Computed values

## CaLa₂Se₄ (I4̄2d, #122)
r²SCAN+rVV10 results
formation energy per atom: -2.35 eV/atom

## Cd₅OS₄ (I4̄m2, #119)
r²SCAN+rVV10 results
formation energy per atom: -0.84 eV/atom

## Rb₃CuTe₂ (R3̄c, #167)
r²SCAN+rVV10 results
formation energy per atom: -0.90 eV/atom

## Sc₃SnB (Pm3̄m, #221)
r2SCAN meta-GGA results
formation energy per atom: -0.69 eV/atom

## chalcopyrite MgSnAs2 (I-42d)
r²SCAN+rVV10 results
formation energy per atom: -0.40 eV/atom

## Ba₃MgTl (Cmcm, #63)
r²SCAN+rVV10 results
formation energy per atom: -0.26 eV/atom

## Na₂HgSnS₄ (I4̄, #82)
HSEsol results
formation energy per atom: -0.76 eV/atom

## CaCu₃S₃ (R3̄, #148)
r2SCAN meta-GGA results
formation energy per atom: -0.86 eV/atom

## Cu₂CdSiTeS₃ (Cm, #8)
r2SCAN meta-GGA results
formation energy per atom: -0.50 eV/atom

## Sc2ZnN (P63/mmc)
r2SCAN meta-GGA results
formation energy per atom: -1.12 eV/atom

## BaSm₂O₄ (Pnma, #62)
r²SCANh results
formation energy per atom: -3.50 eV/atom

## BaCaSi (Pnma, #62)
vdW-DF-cx results
formation energy per atom: -0.50 eV/atom

## GdPd₂O₄ (I4₁/a, #88)
r2SCAN meta-GGA results
formation energy per atom: -1.76 eV/atom

## ZrSnO₄ (P2/c, #13)
r2SCAN meta-GGA results
formation energy per atom: -2.77 eV/atom

## Ti2SbO2 (I4/mmm)
r2SCAN meta-GGA results
formation energy per atom: -2.14 eV/atom

## CaPtCd₂ (Pnma, #62)
r2SCAN meta-GGA results
formation energy per atom: -0.62 eV/atom

## K₂PdC₂ (P3̄m1, #164)
r2SCAN meta-GGA results
formation energy per atom: -0.06 eV/atom

## SrY2O4 (Pnma)
r2SCAN meta-GGA results
formation energy per atom: -3.63 eV/atom

## Ta₂BS (P6₃/mmc, #194)
r2SCAN meta-GGA results
formation energy per atom: -0.95 eV/atom

## LiNiO₂ (C2/m, #12)
r²SCAN+U results
formation energy per atom: -1.49 eV/atom
experiment: LiNiO2 (R-3m): formation enthalpy -593.2 kJ/mol (powder, 298 K, high-temperature oxide melt drop solution calorimetry)

## Sr₃Pt₃Si (C2/m, #12)
r2SCAN meta-GGA results
formation energy per atom: -0.93 eV/atom

## ZrW₄O₁₂ (I4/mmm, #139)
r²SCAN+rVV10 results
formation energy per atom: -2.42 eV/atom

## Sb3AsS6 (Pmc21)
r²SCAN+rVV10 results
formation energy per atom: -0.26 eV/atom

## La6Ga11TaO28 (C2)
r2SCAN meta-GGA results
formation energy per atom: -2.75 eV/atom